Simulation summary

HgBe2SeTe2 in I-4m2, no. 119
functional: DFT (PBE)
remark: without LO-TO splitting
top optical phonon: 482 cm⁻¹

ZrSn2Se6 in C2/m, no. 12, using the TiSn2Se6 cell parameters
functional: rev-vdW-DF2
mean distance to the nearest neighbour: 2.701 Å
mean distance from the Zr site to its 6 nearest neighbours: 2.699 Å

TiSiC2 in P6_3mc, no. 186
functional: DFT (PBE)
remark: doubtful
static permittivity: 19.4

NiIrCl6 in C2, no. 5
functional: r2SCAN meta-GGA
density of states within about 0.2 eV of the Fermi level: 0.585 states/eV per atom
spin polarisation near the Fermi level: 91.47 %
largest spin moment on one atom: 1.439 μB

B1 LaS
functional: DFT (PBE)
density of states within about 0.2 eV of the Fermi level: 0.588 states/eV per atom
mean Fermi velocity: 6.781 10⁵ m/s

YAlN2 in R-3m
functional: DFT (PBE)
remark: doubtful: it includes the strain energy of another functional's geometry
energy of formation: -1.21 eV per atom

Pd3Nb2Se8 in Pbam
functional: DFT (PBE)
energy of formation: -0.64 eV per atom

YScAl2N4 in Pmm2, -2% biaxial strain in the (001) plane
functional: DFT-LDA
remark: doubtful
mean electron mass: 0.33 electron masses

Ge6Si5C in P3m1, no. 156, P = 5 GPa
functional: DFT (PBEsol)
volume: 18.8 Å³ per atom

MnSiN2 in Pna2_1, no. 33
functional: DFT (PBEsol)
lattice constant a: 5.161 Å
lattice constant b: 6.333 Å
lattice constant c: 5.080 Å
density: 4.441 g/cm³
mean distance to the nearest neighbour: 1.818 Å
shortest distance from Mn to its first shell of neighbours: 2.042 Å
experiment: a = 5.271, b = 6.521, c = 5.071 Å (diffraction, on the paper's own axes), density = 4.22 g/cm³ (β-NaFeO2 type, directly measured, not X-ray)

AlPS4 in I222, no. 23, (001) in-plane biaxial strain of +1.6%
functional: MACE-MPA-0+D3(BJ) (machine-learned potential)
remark: doubtful: it relaxed to a cell whose proportions differ from the given one's by over 8%; without LO-TO splitting
top optical phonon: 565 cm⁻¹

Li3VS4 in P-43m
functional: DFT (PBEsol)
computed smallest direct gap: 2.161 eV

Ru2IrCo in P3m1, no. 156
functional: DFT (PBE)
net moment: 0.41 μB per atom

TiWAl2 in I4/mmm, no. 139
functional: EAM (force field)
elastic constant C44: 35.96 GPa
Poisson's ratio (Hill average): 0.400

Ga2AlSbN2As2 in P3m1
functional: DFT-LDA
density of states within about 0.2 eV of the Fermi level: 0.203 states/eV per atom

CaSn in Cmcm, no. 63, uniaxial strain ε = +2% along [001]
functional: PET-OMat-S (machine-learned potential)
volume: 31.1 Å³ per atom

Pb4SOSeTe in Pm, no. 6
functional: r2SCAN+rVV10
computed smallest direct gap: 1.188 eV

ZrGeSb in P4/nmm, +4.5% shear strain between [100] and [001]
functional: r2SCAN meta-GGA
density of states within about 0.2 eV of the Fermi level: 0.322 states/eV per atom

calcite-type VBO3 in R-3c
functional: DFT (PBEsol)
density of states within about 0.2 eV of the Fermi level: 0.435 states/eV per atom
spin polarisation near the Fermi level: 100 %
largest spin moment on one atom: 1.903 μB

AsF5 in I4/m, no. 87, +1% biaxial strain in (001), no Poisson relaxation
functional: rev-vdW-DF2
longest distance from F to its first shell of neighbours: 1.938 Å

In2GaP3 in Imm2, no. 44
functional: DFT (PBEsol)
computed smallest direct gap: 0.807 eV

WAs in P6_3mc, no. 186
functional: DFT (PBEsol)
volume: 16.9 Å³ per atom

ZnSnO3 in C2/m, no. 12, (100) in-plane biaxial strain of +1.6%
functional: rigid-ion Morse (force field)
energy relative to the unstrained cell: 4.188 meV/atom
mean in-plane stress, positive in tension: 3.439 GPa

Sr2MgWO6 in I4/m, no. 87, (001) in-plane biaxial strain of +2%
functional: DFT-LDA
volume: 12.3 Å³ per atom